Calculations on a (100)-oriented As1 In5 Sb4 surface (I-4m2, tetragonal) (7.0 Å film) with GGA-PBE yield an electron affinity of 4.29 eV.

Calculations on the neutral point defect V_Ta (site 1 of 2) in Ag1 Li1 O6 Ta2 (R3, rhombohedral) (40-atom cell, from the pure elements) with MACE-MPA-0 (machine-learned potential) yield a formation energy of 12.99 eV.

Calculations on the neutral point defect V_Si in Ge3 Ni4 Si1 (Pm, monoclinic) (32-atom cell) with GGA-PBEsol yield a mean outward shift of the defect site's first shell of neighbours of 0.068 Å and a largest shift of a host atom of 0.158 Å.

Calculations on Al2 As4 B1 Ga1 (Pm, monoclinic) with HSE06+D3(BJ) yield a calculated widest gap near the Fermi level of 1.097 eV and a calculated gap between filled and empty levels of 1.097 eV.

Calculations on Mo1 O6 W1 (Amm2, orthorhombic) with rev-vdW-DF2 yield a lattice constant a of 3.763 Å, a lattice constant b of 3.778 Å, a lattice constant c of 14.32 Å, a density of 6.128 g/cm³, a mean distance to the nearest neighbour of 1.812 Å and a mean spacing of the layers of 7.161 Å.

Calculations on a (10-10)-oriented O1 Zn1 surface (5.6 Å film) with HSE06@PBE yield an electron affinity of 4.38 eV. Experimentally, the (10-10) surface of O1 Zn1 (P63mc) has an electron affinity of 4.6 eV (single crystal, (10-10) face, sputtered and annealed, extrapolated to time zero after annealing, ARUPS).

Calculations on the neutral point defect V_C (next to 6 Ta) in C3 Nb1 Ta2 (P-3m1, trigonal) (24-atom cell, from the pure elements) with GGA-PBEsol yield a formation energy of 0.72 eV.

With LDA, we obtain for the point defect Zn_Ga (site 2 of 3) in Ga3 In1 S4 (P3m1, trigonal) (1 in 12) (remark: doubtful: a missing or small moment may come from starting with too little spin, or none) a net spin moment of the cell of 0.000 μB and a largest spin moment on one atom of 0.000 μB.

With SevenNet-0 (machine-learned potential), we obtain for a (110)-oriented Cd1 Sr1 surface (Pm-3m, cubic) (8.4 Å film) a surface energy of 0.27 J/m².

Calculations on a two-dimensional (2D) nanosheet of S1 Se1 Sn1 with r²SCAN (remark: doubtful) yield an electron affinity of 5.07 eV.

With HSE06@PBE, we obtain for O3 Y2 (R-3c, rhombohedral) a calculated band gap of 6.16 eV. Experimentally, O3 Y2 (Ia-3) has a band gap of 5.6 eV (approximate value).

Calculations on spinel Fe2MnO4 (Fd-3m) with GGA-PBEsol (remark: not the ground state; doubtful) yield a volume of 9.6 Å³ per atom. Experimentally, Fe2MnO4 (Fd-3m) has a volume of 10.96 Å³/atom (diffraction).

With HSE06@PBE, we obtain for a (0001)-oriented alpha-quartz GeO2 surface (P3_221, trigonal) (9.6 Å film) a calculated band gap of 5.10 eV. As measured, bulk GeO2 (hexagonal, quartz type, P3121) has a band gap of 6.6 eV.

Calculations on the point defect Zn_Pt in Ir3 Pt1 (Cmmm, orthorhombic) (1 in 8) with GGA-PBE yield a substitution energy of -0.61 eV.

With r²SCAN, we obtain for a (100)-oriented In1 Li2 O4 Sc1 surface (I-4m2, tetragonal) (10.6 Å film) a calculated band gap of 3.14 eV.

Calculations on the point defect Mg_Ag in Ag1 Al1 Li5 Sn1 (R3m, rhombohedral) (1 in 4) with GGA-PBEsol yield a substitution energy of 0.19 eV.